Simulation summary

Task: estimate the HSE06 with independent particles, at long wavelengths result for Cu₂InAlSe₂S₂ in P1.
Answer: long-wave birefringence by independent particles on HSE06's bands 0.038 and long-wave refractive index by independent particles on HSE06's bands 2.52

Q: What does linear response in r2SCAN give for Sc₃SbSe₂ in P3̄m1?
A: The electron-phonon coupling λ is 0.53.

Q: What does phonons alone in r2SCAN, at 300 K give for LaZn₂Al₂ in I4/mmm?
A: The mean free path of electrons at 300 K in r2SCAN, with any correction for spin-orbit coupling is 13.4 nm and the phonon-limited resistivity at 300 K in r2SCAN, with any correction for spin-orbit coupling is 13.80 μΩ cm.

Task: estimate the r²SCAN result for NbSn₂ in P6₂22.
Answer: volume 21 Å³ per atom
In experiments on NbSn2 (Fddd), the volume is 22.19 Å³/atom (diffraction).

Task: estimate the r²SCAN result for Y₃Pd₂₀P₆ in Fm3̄m.
Answer: volume 16 Å³ per atom

Q: What does HSE06 give for La₃YO₆ in Ia3̄?
A: The calculated least direct gap is 4.80 eV, the density is 5.74 g/cm³ and the energy above competing phases is 21 meV/atom.

Q: What does r2SCAN+rVV10 give for LiIn₃Sb₂Te₂ in P4̄m2?
A: The density is 5.25 g/cm³, the energy above competing phases is 6 meV/atom and the cohesive energy is 2.99 eV/atom.

Q: What does r2SCAN+rVV10 give for Mg₂CdTe₃ in Cc?
A: The density is 4.46 g/cm³, the energy above competing phases is 2 meV/atom and the cohesive energy is 2.94 eV/atom.

Q: What does r2SCAN+rVV10 give for the (010) surface of InNb3O9 in P21/c?
A: The ionization energy is 7.3 eV.

Task: estimate the Boltzmann equation in r2SCAN result for Sr2OsH6 in Fm-3m.
Answer: share of the lattice thermal conductivity that is tunnelling between modes at 300 K by the Boltzmann equation in r2SCAN 1.12 %, ratio of the best direction's lattice thermal conductivity to the worst's at 300 K by the Boltzmann equation in r2SCAN 1.00, lattice thermal conductivity in its worst direction at 300 K by the Boltzmann equation in r2SCAN 13.80 W/(m K), mean width of the phonons, as a share of their frequency, in r2SCAN at 300 K 2.3 % and mean lattice thermal conductivity in r2SCAN at 300 K 13.8 W/(m K)

Q: What does HSE06 give for Na2ZnV2O7 in P-421m?
A: The volume is 15 Å³ per atom.

Q: What does r2SCAN0 give for BaSi(PO₄)₂ in C2/m?
A: The static dielectric constant is 8.

Task: estimate the HSE06+D3 result for RhTe₆Cl₃ in R3̄c.
Answer: magnetic moment 0.0 μB per atom

Q: What does r2SCAN+U give for V3O5 in P2/c?
A: The lowest optical vibration is 94 cm⁻¹.

Task: estimate the r²SCAN result for Ga3AlN4 in P3m1.
Answer: formation energy -0.9 eV per atom

Task: estimate the r²SCAN result for SrBON in P2₁/c.
Answer: electronic permittivity 3.55, lowest optical vibration at Γ 48 cm⁻¹, highest vibration at Γ, with the longitudinal shift 1345 cm⁻¹ and mean frequency of the polar vibrations 180 cm⁻¹